PBEsol+SOC predicts that Cu3NiPt2 (space group Pmmm) has a density of states within about 0.2 eV of the Fermi level of 0.875 states/eV per atom, a largest spin moment on one atom of 0.549 μB and a largest orbital moment on one atom, in size of 0.058 μB.
HSE06 gives AtLu3O4 (space group P4/mmm) a density of 9.373 g/cm³, a mean distance to the nearest neighbour of 2.356 Å, a lattice constant a of 3.900 Å, a lattice constant c of 9.305 Å and a mean distance from the Lu site to its first shell of neighbours of 2.252 Å.
HSE06 gives NbO4Pb2 (space group I4/mmm) a formation energy of -1.62 eV per atom.
r²SCAN gives AgCoSn2 (space group P-3m1) (at the lattice parameters of CoCuSn2) a calculated band gap of 0.00 eV.
r2SCAN+D3(BJ) predicts that F3H3Mo (space group R3m) (12 GPa) has a volume of 7.5 Å³ per atom.
PBEsol predicts that InSbSe2 (space group R-3m) has a bulk modulus of 46 GPa.
PET-OMAD-S (machine-learned potential) predicts that HfZrInAl (space group P4mm) has a shear modulus (Hill average) of 56.42 GPa, a Young's modulus (Hill average) of 143.8 GPa, an elastic constant C11 of 173.0 GPa, an elastic constant C12 of 72.28 GPa, an elastic constant C13 of 75.64 GPa and an elastic constant C33 of 162.3 GPa.
PBEsol predicts that TaZr5 (space group P-62m) has a formation energy of 0.09 eV per atom.
EAM (force field) predicts that Al5Co2Ta (space group I4/mmm) (6 GPa) (remark: doubtful: it relaxed to a cell whose proportions differ from the given one's by over 8%) has a bulk modulus of 150 GPa.
PBEsol gives Sr5Bi2OTe (space group P4/mmm) a formation energy of -1.56 eV per atom.
PBEsol gives CoFeGe3Mn3 (space group P6322) a formation energy of -0.12 eV per atom.
r²SCAN predicts that ordered Cd0.4Hg0.6S0.8Se0.2 (space group Imm2) has a formation energy of -0.43 eV per atom.
PBEsol predicts that CCr5Ge3 (space group P63/mcm) (-2.4% uniaxial deformation along [0001]) has a volume of 11.4 Å³ per atom.
MACE-MPA-0 (machine-learned potential) predicts that Rh3Au (space group Pm-3m) has a shear modulus (Hill average) of 89.79 GPa, a Young's modulus (Hill average) of 235.2 GPa, an elastic constant C11 of 284.6 GPa, an elastic constant C12 of 167.1 GPa, an elastic constant C44 of 119.3 GPa and a Poisson's ratio (Hill average) of 0.310.
SevenNet-0 (machine-learned potential) gives GeP4VZn2 (space group I-4) (remark: without LO-TO splitting) a highest zone-center phonon of 382 cm⁻¹.
PBEsol+DMFT predicts that GeNbTa (space group I4/mmm) has a largest lasting moment of a d shell in the paramagnet of 0.100 μB, a largest instantaneous moment of a d shell of 1.742 μB and a mass enhancement of the quasiparticles of 1.090.
rVV10 predicts that C5H9NO3S (space group P1) has a lowest optical phonon at the zone centre (negative if imaginary) of 72.03 cm⁻¹.
HSE06+D3(BJ) predicts that BiNiSn (space group R-3m) has a density of states within about 0.2 eV of the Fermi level of 0.269 states/eV per atom.
PBEsol gives HgIr7 (space group Fm-3m) (remark: without LO-TO splitting) a highest zone-center phonon of 214 cm⁻¹.
evGW0@r2SCAN predicts that Hg2GeSe4 (space group I-42m) has a calculated band gap of 1.52 eV. As measured, Hg2GeSe4 (I-4) has an optical gap of 1.17 eV (at an unstated temperature, by diffuse reflectance).
optB88-vdW predicts that M'-type O4TaY (+1.2% shear, axes [010] and [001]) has an electron effective mass of 1.71 electron masses.
r²SCAN predicts that HfSbSc (space group P4/nmm) has a bulk modulus of 94 GPa.
PET-MAD-S 1.6 (machine-learned potential) predicts that ordered Hg0.4Zn0.6S0.2Te0.8 (space group R3m) has a volume of 29.3 Å³ per atom.
r²SCAN gives a sheet of InC12 (remark: doubtful) a work function of 3.52 eV.
TPSS gives C6H5PO3 (space group P21/m) (at 1 GPa) a calculated smallest direct gap of 2.738 eV.
PET-MAD-S 1.6 (machine-learned potential) predicts that FH11Sc4 (space group Cm) has a bulk modulus of 84 GPa.
PBEsol gives FeLaO3 (space group Imma) (remark: doubtful) a volume of 11.1 Å³ per atom. In the lab, FeLaO3 (Pnma) shows a volume of 12.14 Å³/atom (275 K, diffraction).
MACE-MPA-0 (machine-learned potential) gives Mn2N3Sr (space group Cmcm) (-2.25% (010) biaxial strain) an energy relative to the unstrained cell of 5.352 meV/atom and a mean in-plane stress, positive in tension of -2.848 GPa.
EV93 gives Cd3Mg3Se4Te2 (space group P3m1) a hole mass (harmonic mean over directions) of 0.409 m_e.
HSE06 predicts that Br3CuFr4 (space group Cmmm) has a volume of 53.3 Å³ per atom.
TM gives Mn7Sn (space group Fm-3m) a density of states within about 0.2 eV of the Fermi level of 0.983 states/eV per atom, a spin polarisation near the Fermi level of -54.03 % and a largest spin moment on one atom of 3.708 μB.
HSE06+D3 gives GeSe2 (space group P21/c) a volume of 29.5 Å³ per atom.